Computed values

ZnAl (R-3m), neutral Zn_Al, Zn-rich environment, 50 atoms per supercell by DFT-LDA -> energy of formation 0.14 eV
GeSnSi2O8 (Pmmm) by DFT-LDA -> formation energy per atom -2.35 eV atom⁻¹
BiTeI (bismuth telluroiodide) (P63mc), 2D sheet, 1 ML by PBE0@PBE -> calculated VBM–CBM gap 2.77 eV; vs experimental value: BiTeI (trigonal layered ambient-pressure phase, P3m1): band gap 0.38 eV
TiCrN2 (P4/mmm), (110) surface, d_slab = 6.2 Å by GGA-PBEsol -> surface energy 1.39 J/m²
wurtzite lithium chloride, (10-10) surface, d_slab = 6.8 Å by MACE-MPA-0 (machine-learned potential) -> surface energy 0.19 J/m²
WSeTe (Pm), 2D sheet, 2 ML by r²SCAN+D3(BJ) -> ionisation energy 4.94 eV
Mg3As2 (magnesium arsenide) (Pn-3m) by GW (G0W0 from PBE) -> calculated VBM–CBM gap 1.38 eV; vs experimental value: Mg3As2 (cubic, Ia-3): band gap 2.6 eV
PtNiSi2 (Pmc21) by GGA-PBE -> density of states within about 0.2 eV of the Fermi energy 0.248 states/eV per atom
double perovskite Cs2AgInBr6 (Fm-3m), neutral Ag-on-In antisite, 40-atom cell by GGA-PBEsol -> calculated energy gap between occupied and unoccupied states 0.000 eV
C11b niobium disilicide, neutral Si_Nb, Si-rich environment, 27 atoms per supercell by GGA-PBEsol -> energy of formation 1.78 eV
CdHgSSe (R3m), (11-20) surface, 6.5 Å film by GGA-PBE -> mean nearest-neighbor separation 2.560 Å, extent of the slab's atomic coordinates along the surface normal 4.809 Å, shortest interatomic distance d_min 2.490 Å
rock-salt SnTe (Fm-3m), (001) surface, 18.9 Å film by LAK (remark: doubtful: it includes the strain energy of another functional's geometry) -> surface energy 0.10 J/m²
KLaHfTiO6 (F-43m) by WC -> volume per atom 12.7 Å³/atom
Fe2RhCo (P4/mmm) by PW91 (remark: doubtful: it includes the strain energy of another functional's geometry) -> formation energy per atom -0.07 eV atom⁻¹
Ga4AlP4N (Cm) by GGA-PBE -> formation energy per atom -0.38 eV atom⁻¹
WSeS (tungsten sulfoselenide) (P-1), Bi_Se (site 1 of 2), site fraction 1/8 by rev-vdW-DF2 (remark: doubtful: it includes the strain energy of another functional's geometry) -> ΔE_sub 2.37 eV